Computed values

- NaBaCoH6 (No. 186): DFT-r2SCAN hydrostatic piezoelectric coefficient d_h 5.4 pC/N, lowest eigenvalue of the piezoelectric strain tensor d_3jk (field along polar axis 3) -6.1 pC/N, largest shear component of the piezoelectric tensor d_ij 23.4 pC/N, max. thickness-shear k² 9.8 %
- RbGe3NbO9 (No. 188), gap: G0W0: the Bethe-Salpeter equation (on r2SCAN's bands, from G0W0's gap) computed excitation energy of the lowest bright exciton (using the G0W0 quasiparticle gap) 4.54 eV
- Hg3IrF6 (No. 162): optB86b-vdW V/N 16.3 Å^3/atom
- Li2CuAl (F-43m): DFT-r2SCAN theoretical density 3.19 g/cm3, energy above the convex hull of competing phases 8 meV/atom, cohesive energy E_c 2.83 eV atom⁻¹, density of states at the Fermi energy 0.31 per eV per atom
- LaInS2 (No. 166): DFT-r2SCAN m_h* along the lightest direction 0.26 mₑ, hole effective mass in the heaviest direction 0.57 mₑ, splitting between the top two valence bands at the VBM 1.69 eV, minimum energy separation to the next conduction band for states near the CBM 0.15 eV, r2SCAN minimum direct VB1–VB2 splitting near the VBM 1.59 eV
- LiI·H2O (No. 51): the Bethe-Salpeter equation (on r2SCAN's bands) Bethe-Salpeter binding energy E_b of the first singlet exciton 0.534 eV, splitting between the lowest singlet and the lowest bright exciton 101 meV, energy of the lowest singlet exciton relative to the lowest triplet 129.3 meV
- Nb2O5 (Cm): DFT-PBEsol V/N 14.6 Å^3/atom; vs measured: Nb2O5 (C2/c): volume = 11.91 Å³/atom (diffraction)
- YAl2Ge2 (No. 164): DFT-r2SCAN theoretical density 4.62 g/cm3, energy above the convex hull of competing phases -22 meV/atom, cohesive energy E_c 4.30 eV atom⁻¹, density of states at the Fermi energy 0.30 per eV per atom